First-principles data

Q: What does r²SCAN give for W15FeB16 in C2?
A: The density is 15.11 g/cm³, the energy above competing phases is 25 meV/atom, the cohesive energy is 7.33 eV/atom and the states at Fermi level is 0.35 per eV per atom.

Task: estimate the r²SCAN result for Ta8B11 in Imm2.
Answer: bulk modulus 303 GPa

Q: What does HSE06 give for AgZn₂AlSe₄ in I-42m?
A: The calculated least direct gap is 2.22 eV and the calculated band gap with spin-orbit coupling is 2.14 eV.

Task: estimate the r²SCAN result for NbGa3 in I4/mmm.
Answer: energy of formation -0.35 eV per atom

Experiment gives Se0.5Te0.5 (alloy, P3121) an optical gap of 0.75 eV (approximate, nominal composition, optical absorption).
Task: estimate the r²SCAN result for TeSe in P1.
Answer: calculated band gap 0.91 eV

Q: What does r²SCAN+rVV10 give for Hg₄ZnS₅ in R3m?
A: The calculated band gap is 0.08 eV.

Task: estimate the r²SCAN result for MgZrBi in P4/nmm.
Answer: bulk modulus 67 GPa

Q: What does r²SCAN give for Ba4Bi2O in I4mm?
A: The energy of formation is -1.71 eV per atom.

Task: estimate the r²SCAN+U+rVV10 result for Cr2O(PO4) in C2/c.
Answer: bulk modulus 166 GPa

Experiment gives ZnV2O6 (C2) a density of 4350 kg/m³.
Task: estimate the r²SCAN+U result for ZnV₂O₆ in P-1.
Answer: density 4.36 g/cm³ and energy above competing phases 10 meV/atom

Task: estimate the r²SCAN+rVV10 result for Bi4SeS5 in C2/m.
Answer: shear modulus 20 GPa and Young's modulus 49 GPa

Task: estimate the r²SCAN result for a (131)-oriented surface of Ta₃GeC in Cmcm.
Answer: surface energy 2.18 J/m²

Q: What does r²SCAN give for LaMn₂Ge₂ in I4/mmm?
A: The energy of formation is -0.65 eV per atom.

Q: What does r²SCAN give for the (01-12) surface of Pd3S2 in R32?
A: The surface energy is 0.62 J/m².

Task: estimate the r²SCAN+rVV10 result for Cu₂HgSiS₄ in I-42m.
Answer: bulk modulus 85 GPa

Task: estimate the r²SCAN+rVV10 result for AgIn5Te8 in P-42m.
Answer: density 5.76 g/cm³, energy above competing phases -4 meV/atom and cohesive energy 2.98 eV/atom

Task: estimate the r²SCAN+rVV10 result for La3PbO in Pm-3m.
Answer: mean surface energy of the equilibrium shape 1.05 J/m², flatness of the equilibrium shape 1, elongation of the equilibrium shape 1, sphericity of the equilibrium shape 0.97 and formation energy of a 5 nm particle -1.451 eV per atom

Q: What does r²SCAN give for a (311)-oriented surface of Ti₂MoIr in Fm-3m?
A: The surface energy is 2.70 J/m².

Task: estimate the r²SCAN result for Ti₃Co₄Ga in R-3m.
Answer: density 7.28 g/cm³, energy above competing phases -5 meV/atom, cohesive energy 4.94 eV/atom and states at Fermi level 0.28 per eV per atom

Q: What does r²SCAN+rVV10 give for BaInBi in P3m1?
A: The volume is 37.1 Å³ per atom.

Q: What does r²SCAN give for Mn₅GeSi₂ in Amm2?
A: The bulk modulus is 141 GPa.

When Bi2Te2S (R-3m) is measured, the band gap is 0.22 eV (polycrystal, from the Seebeck coefficient against temperature).
Q: What does HSE06 give for tetradymite (Bi2Te2S) in R-3m?
A: The calculated least direct gap is 0.84 eV and the calculated band gap with spin-orbit coupling is 0.10 eV.

Q: What does PBEsol give for W₃Re in Fm-3m?
A: The bulk modulus is 341 GPa.

Q: What does r²SCAN give for interstitial C in HfTa2N in P4/nmm?
A: The volume that one added C atom takes up is 4.3 Å³ and the change of the cell's net moment with one C atom added is 0.00 μB.

Task: estimate the r²SCAN result for ZnIn₂SnO₆ in R3.
Answer: depth of the self-trapped hole's level 0.93 eV and hole self-trapping energy 0.36 eV

Q: What does r²SCAN give for a (310)-oriented surface of Mo₃Ni in Pm-3n (ISPIN = 1)?
A: The work function is 4.37 eV.

Task: estimate the r²SCAN+rVV10 result for Ir3S8 in R-3.
Answer: shear modulus 91 GPa and Young's modulus 222 GPa

Q: What does r²SCAN+rVV10 give for Sn3Te in P4/mmm (remark: 59% if the elements aren't told apart)?
A: The share of the equilibrium shape on its main form of face is 41 %.

Q: What does r²SCAN give for Mg₈Sn in I4/mmm?
A: The shear modulus is 22 GPa and the Young's modulus is 56 GPa.

Task: estimate the r²SCAN result for the (21-30) surface of FeCo3Ni3 in P63/m.
Answer: surface energy 2.42 J/m²

Q: What does r²SCAN give for Mg₂Sc₃CrS₈ in R-3m (remark: with most of the surface rearranged)?
A: The elongation of the equilibrium shape is 1.01, the flatness of the equilibrium shape is 1, the mean surface energy of the equilibrium shape is 0.67 J/m² and the formation energy of a 5 nm particle is -1.715 eV per atom.

When Sr2GaTaO6 (I4/m) is measured, the volume is 12.27 Å³/atom (298 K, diffraction).
Q: What does HSE06 give for Sr₂GaTaO₆ in I4/m?
A: The volume is 12.2 Å³ per atom.